Calculated properties

PBEsol gives orthorhombic perovskite CaO3Zr an elastic stiffness constant C33 of 262 GPa, an elastic stiffness constant C44 of 81.0 GPa and an elastic stiffness constant C66 of 92.4 GPa. optB88-vdW predicts that monoclinic CaO5Si2 has an elastic stiffness constant C33 of 355 GPa, an elastic stiffness constant C44 of 23.0 GPa and an elastic stiffness constant C66 of 88.5 GPa. r²SCAN predicts that B2 MgY in #221 has an elastic stiffness constant C33 of 59.1 GPa, an elastic stiffness constant C44 of 44.0 GPa and an elastic stiffness constant C66 of 44.0 GPa. Experiment gives MgY (Pm-3m) a C44 of 39 GPa. SCAN predicts that cubic perovskite F3KMn in #221 has an elastic stiffness constant C33 of 132 GPa, an elastic stiffness constant C44 of 23.3 GPa and an elastic stiffness constant C66 of 23.3 GPa. Experiment gives F3KMn (Pm-3m) a C44 of 27.27 GPa (perovskite, 293 K, sound velocity). PBE+U predicts that rutile F2Mn in #136 has an elastic stiffness constant C33 of 149 GPa, an elastic stiffness constant C44 of 27.0 GPa and an elastic stiffness constant C66 of 62.5 GPa. Experiment gives it a C33 of 165.3 GPa (295 K, average of earlier room-temperature measurements), a C44 of 30.9 GPa (295 K, average of earlier room-temperature measurements) and a C66 of 69.7 GPa (295 K, average of earlier room-temperature measurements). revPBE+D3 gives LaRu4P12 in Im-3 an elastic stiffness constant C33 of 328 GPa, an elastic stiffness constant C44 of 110 GPa and an elastic stiffness constant C66 of 110 GPa. optB88-vdW gives rock-salt KBr in Fm-3m an elastic stiffness constant C33 of 43.3 GPa, an elastic stiffness constant C44 of 4.9 GPa and an elastic stiffness constant C66 of 4.9 GPa. Experiment gives it a C44 of 5 GPa (NaCl type, single crystal). vdW-DF2 gives pyrope (Al2Mg3O12Si3) an elastic stiffness constant C33 of 254 GPa, an elastic stiffness constant C44 of 72.9 GPa and an elastic stiffness constant C66 of 72.9 GPa. In experiments on it, the C44 is 90 GPa (pyrope, garnet, single crystal, 298 K). PBE predicts that alpha-Ge has an elastic stiffness constant C33 of 104 GPa, an elastic stiffness constant C44 of 55.6 GPa and an elastic stiffness constant C66 of 55.6 GPa. As measured, it has a C44 of 67.1 GPa (diamond structure). PBEsol gives HoVO4 in I41/amd an elastic stiffness constant C33 of 329 GPa, an elastic stiffness constant C44 of 47.0 GPa and an elastic stiffness constant C66 of 18.5 GPa. In experiments on it, the C33 is 310.5 GPa, the C44 is 48.5 GPa and the C66 is 16.07 GPa. B3LYP gives NiO (nickel oxide) in #225 an elastic stiffness constant C33 of 345 GPa, an elastic stiffness constant C44 of 94.1 GPa and an elastic stiffness constant C66 of 94.1 GPa. Measurements on it find a C44 of 105 GPa (NaCl-type, 296 K). revTPSS gives N2O6Sr in #205 an elastic stiffness constant C33 of 40.7 GPa, an elastic stiffness constant C44 of 16.9 GPa and an elastic stiffness constant C66 of 16.9 GPa. Experiment gives N2O6Sr (Pa-3) a C44 of 14.32 GPa (single crystal). revPBE+D3 gives CrGe2LiO6 in #14 an elastic stiffness constant C33 of 167 GPa, an elastic stiffness constant C44 of 56.1 GPa and an elastic stiffness constant C66 of 63.4 GPa. rev-vdW-DF2 predicts that B20 CoSi has an elastic stiffness constant C33 of 370 GPa, an elastic stiffness constant C44 of 121 GPa and an elastic stiffness constant C66 of 121 GPa. When it is measured, the C44 is 118.5 GPa (single crystal, 6.5 K, sound velocities). PBE gives euclase (AlBeHO5Si) an elastic stiffness constant C33 of 295 GPa, an elastic stiffness constant C44 of 98.4 GPa and an elastic stiffness constant C66 of 75.5 GPa. optB88-vdW gives hawleyite (CdS) an elastic stiffness constant C33 of 67.8 GPa, an elastic stiffness constant C44 of 23.7 GPa and an elastic stiffness constant C66 of 23.7 GPa.